{"formula": "Ga2LaYO6", "sg": "R32", "xc": "LAK", "electron effective mass [m_e]": 0.53}
{"formula": "orthorhombic PtSi", "case": "(001) slab, thickness t = 5.9 Å", "xc": "DFT (PBEsol)", "density of states within about 0.2 eV of the Fermi level [states/eV per atom]": 0.546}
{"formula": "rhombohedral scandium indium nitride (Sc3In2N5)", "sg": "R-3m", "xc": "DFT-LDA", "mean electronic relative permittivity": 9.280, "long-wavelength refractive index (mean over directions)": 3.046}
{"formula": "monoclinic GeIn2O7Si", "sg": "Cm", "xc": "DFT (PBE)", "mean distance from Ge to its 4 nearest neighbours [Å]": 1.765, "mean distance from Si to its 4 nearest neighbours [Å]": 1.650}
{"formula": "monoclinic tin platinum sulfide (SnPtS4)", "sg": "C2/m", "xc": "PBE+D3(BJ)", "volume [Å³/atom]": 20.8}
{"formula": "GeSb2Te4", "case": "In on the Ge site in a sheet, sublattice concentration 1/4", "xc": "DFT (PBEsol)", "work function [eV]": 4.50}
{"formula": "trigonal hafnium zirconium vanadium nitride (HfZrVN3)", "sg": "P3m1", "case": "W on the Zr site, sublattice concentration 1/4", "xc": "DFT (PBEsol)", "remark": "doubtful", "change in volume per atom [%]": -1.031}
{"formula": "trigonal lanthanum yttrium oxide (La5YO9)", "sg": "P3m1", "case": "neutral vacancy on the La sublattice (site 5 of 5), relative to the pure elements, supercell of 45 atoms", "xc": "DFT (PBEsol)", "remark": "doubtful: it includes the strain energy of another functional's geometry", "formation energy [eV]": 12.39}
{"formula": "orthorhombic titanium chromium silicide (Ti2CrSi6)", "sg": "C222", "case": "(001) slab, thickness t = 6.4 Å", "xc": "DFT (PBEsol)", "remark": "doubtful: it includes the strain energy of another functional's geometry", "surface energy [J/m2]": 2.17}
{"formula": "trigonal AlAsIn2P2", "sg": "P3m1", "case": "(11-20) slab, thickness t = 6.2 Å", "xc": "DFT (PBE)", "mean distance to the nearest neighbour [Å]": 2.473, "distance between the film's outermost nuclei [Å]": 4.688, "shortest distance between two atoms [Å]": 2.330}
{"formula": "monoclinic ruthenium vanadium oxide (RuVO4)", "sg": "P21/c", "xc": "DFT (PBEsol)", "volume [Å³/atom]": 9.1}
{"formula": "In5As3Sb2", "sg": "I-4m2", "case": "(100) surface, 6.7 Å film", "xc": "r2SCAN meta-GGA", "surface energy [J/m2]": 0.54}
{"formula": "trigonal Al4SSe3", "sg": "P3m1", "case": "Cd on the Al site (site 4 of 4), sublattice concentration 1/16", "xc": "DFT-LDA", "remark": "doubtful: it includes the strain energy of another functional's geometry", "substitution energy [eV]": 1.57}
{"formula": "trigonal indium aluminum nitride (InAl2N3)", "sg": "P3m1", "case": "neutral vacancy on the N sublattice (site 3 of 6), supercell of 36 atoms", "xc": "DFT (PBEsol)", "calculated widest gap near the Fermi level [eV]": 0.641, "calculated gap between filled and empty levels [eV]": 0.000}
{"formula": "tetragonal AsIn2P", "sg": "P-4m2", "case": "neutral In on the P site, supercell of 32 atoms", "xc": "r2SCAN meta-GGA", "mean outward shift of the defect site's first shell of neighbours [Å]": 0.168, "largest shift of a host atom [Å]": 0.273}
{"formula": "rhombohedral Pb5S3SeTe", "sg": "R3m", "xc": "DFT (PBEsol)", "lattice constant a [Å]": 4.277, "lattice constant c [Å]": 52.34}
{"formula": "fcc La", "sg": "Fm-3m", "xc": "DFT (PBEsol)", "density of states within about 0.4 eV of the Fermi level [states/eV per atom]": 1.594}
{"formula": "cubic indium aluminum arsenide (InAl3As4)", "sg": "P-43m", "case": "Pb on the Al site, sublattice concentration 1/12", "xc": "PET-OMat-S+D3(BJ) (machine-learned potential)", "substitution energy [eV]": 1.66}
{"formula": "Si2GeC", "sg": "P-4m2", "xc": "GFN1-xTB (tight binding)", "volume [Å³/atom]": 16.3}
{"formula": "rhombohedral Cd8S3Se4Te", "sg": "R3m", "xc": "Stillinger-Weber (force field)", "volume [Å³/atom]": 27.3}
{"formula": "trigonal CHf3N2", "sg": "P-3m1", "case": "neutral C on the N site, biaxially strained by +0.8% in the (0001) plane ({111} in cubic notation), cell of 24 atoms", "xc": "DFT (PBE)", "mean outward shift of the defect site's first shell of neighbours [Å]": -0.016, "largest shift of a host atom [Å]": 0.021}
{"formula": "cubic strontium zirconium niobium oxide (Sr2ZrNbO6)", "sg": "Fm-3m", "xc": "DFT (PBEsol)", "calculated band gap [eV]": 0.00}
{"formula": "orthorhombic iron cobalt boride (FeCoB2)", "sg": "Pmn21", "case": "(100) slab, thickness t = 6.0 Å", "xc": "WC", "work function [eV]": 4.94}
{"formula": "monoclinic BiSbTe3", "sg": "C2/m", "case": "free-standing 2D crystal, 2-layer slab", "xc": "PBE+D3(BJ)", "hole mass (harmonic mean over directions) [m_e]": 0.198}
{"formula": "orthorhombic GeSe", "case": "free-standing 2D crystal, 4-layer slab", "xc": "DFT (PBE)", "ionization potential [eV]": 4.52, "measured": "GeSe (orthorhombic (GeS-type, Pnma)): ionisation energy 5.47 eV (photoemission)"}
{"formula": "TiVSi4", "sg": "Amm2", "case": "(010) surface, 3.5 Å film", "xc": "DFT (PBEsol)", "mean distance to the nearest neighbour [Å]": 2.443, "distance between the film's outermost nuclei [Å]": 2.720, "shortest distance between two atoms [Å]": 2.377}
{"formula": "Cu2InAlO4", "sg": "P-3m1", "case": "(10-10) surface, 5.3 Å film", "xc": "DFT (PBEsol)", "ionization potential [eV]": 5.04}
{"formula": "hexagonal Mn-Ga compound Mn3Ga", "sg": "P63/mmc", "case": "(0001) slab, thickness t = 8.1 Å", "xc": "DFT-LDA", "density of states within about 0.2 eV of the Fermi level [states/eV per atom]": 1.296, "spin polarisation near the Fermi level [%]": 10.58, "largest spin moment on one atom [μB]": 0.450}
{"formula": "orthorhombic O6PbSnTiZr", "sg": "Pmm2", "xc": "LDA+U", "volume [Å³/atom]": 13.1}
{"formula": "K4ZnPAs", "sg": "R3m", "case": "neutral Zn vacancy, 28-atom cell", "xc": "mBJ", "calculated gap between filled and empty levels [eV]": 1.496}
{"formula": "cubic perovskite CaO3Sn", "xc": "r2SCAN meta-GGA", "longitudinal speed of sound in a polycrystal [km/s]": 7.548, "transverse speed of sound in a polycrystal [km/s]": 4.264, "elastic Debye temperature [K]": 600.3, "measured": "CaO3Sn (orthorhombic, Pnma): longitudinal speed of sound 6.97 km/s (polycrystal), transverse speed of sound 4.02 km/s (polycrystal)"}
{"formula": "tetragonal NbO8ScSi2", "sg": "I-4m2", "case": "Ta on the Nb site, sublattice concentration 1/4", "xc": "LAK", "remark": "doubtful: it includes the strain energy of another functional's geometry", "substitution energy [eV]": -0.80}